Cs4Ge(P2S6)2 (C2/c): theory against experiment

Volume: calculated: r2SCAN+rVV10 29.19 Å³/atom | measured: 29.64 Å³/atom (293 K, diffraction)